DFT results

ZrNbSe₄ (I-4m2), -1.5% uniaxial strain along [001] by DFT-PBEsol → DOS near EF (about ±0.2 eV) 0.379 states/eV per atom, polarization-averaged intraband plasma energy 3.133 eV, free-carrier plasma energy in the ab plane 3.394 eV, (ρλ)_avg over directions 24.49 10⁻¹⁶ Ω m², ρλ figure of merit for basal-plane transport 21.02 10⁻¹⁶ Ω m², out-of-plane (c-axis) ρλ product 36.60 10⁻¹⁶ Ω m²
hexagonal Mn3Sn (P63/mmc) by v2-sregTM → DOS near EF (about ±0.2 eV) 0.815 states/eV per atom, degree of spin polarisation around EF -30.33 %, largest local spin magnetic moment μ_spin 3.405 μB [measured: ordered moment = 3 μB (hexagonal, AB-stacked breathing kagome, for Mn, neutron diffraction)]
ZrIrZnIn (F-43m), -1% uniaxial strain along [110] by optB88-vdW → DOS near EF (about ±0.2 eV) 0.265 states/eV per atom, mean Fermi speed 2.723 10⁵ m/s, E_strained − E_unstrained -0.063 meV atom⁻¹, axial stress under uniaxial loading (tensile positive) 0.017 GPa
ScRuGa (Cmcm) by r2SCAN+SOC → DOS near EF (about ±0.2 eV) 0.310 states/eV per atom
ScAg₅Si (P4/mmm) by SOGGA → DOS near EF (about ±0.2 eV) 0.492 states/eV per atom
Nb₃In (Pm-3n), +0.5% biaxial strain in the (110) plane by hybrid DFT (HSE06) → DOS near EF (about ±0.2 eV) 1.215 states/eV per atom, E_strained − E_unstrained -0.689 meV atom⁻¹, half-trace of the in-plane stress tensor (compression negative) -0.408 GPa
Ca2Sn2SiP (P4mm) by optB88-vdW → DOS near EF (about ±0.2 eV) 0.417 states/eV per atom
RuGeSi (P-62m) by optB88-vdW → DOS near EF (about ±0.2 eV) 0.737 states/eV per atom